[r²SCAN+rVV10] Be4LaCsN4 (P4/mcc), (100)-oriented surface: surface energy = 0.93 J/m²
[PBEsol] 0.96 µm of Al3GaSb4, doped to 1e15 cm⁻³: energy above the binaries = 3.1 meV per atom
[r2SCAN] zinc-blende HgSe: volume = 29.6 Å³ per atom [measured: volume = 28.15 Å³/atom (diffraction)]
[r2SCAN] CaCo2Al3Si4 (P-3m1): theoretical band gap = 0.00 eV
[r2SCAN] WS2: monolayer WS2 with 3 S removed, structure 021dd7: energy from the start = -0.44 eV
[HSE06, with the vacuum from r²SCAN+rVV10] B2 SrTe, (111)-oriented surface: ionisation energy by HSE06 = 3.65 eV, electron affinity by HSE06 = 2.59 eV [measured: SrTe (Fm-3m): electron affinity = 2.4 eV (temperature dependence of conductivity and thermionic emission)]
[r²SCAN+D4] Hf2N2ICl (P21/m): volume = 22.5 Å³ per atom
[r2SCAN] InLiO2 (R-3m): formation energy = -1.94 eV per atom
[HSE06] Hg3Te2Br2 (I213): theoretical band gap = 2.55 eV [measured: band gap = 2.5 eV]
[HSE06] Y2S3 (R-3c): theoretical band gap = 3.43 eV [measured: Y2S3 (monoclinic, P21/m): band gap = 2.58 eV]
[the learned potential PET-MAD, at its own relaxed structure and not DFT's] BePdAc (P63/mmc): volume in a learned potential, at its own relaxed structure = 22.19 Å³ per atom, formation energy in a learned potential, at its own relaxed structures = -0.418 eV per atom, energy above rivals in a learned potential, at its own relaxed structures = 177 meV per atom
[r²SCAN] zinc-doped CuAlS2 with a dopant concentration of 10^18.5 cm⁻³, grown at 600 °C with anion and copper shares of 1 and 1 respectively: log10 of the solubility per cm³ = 20.64, supersaturation = -0.389 eV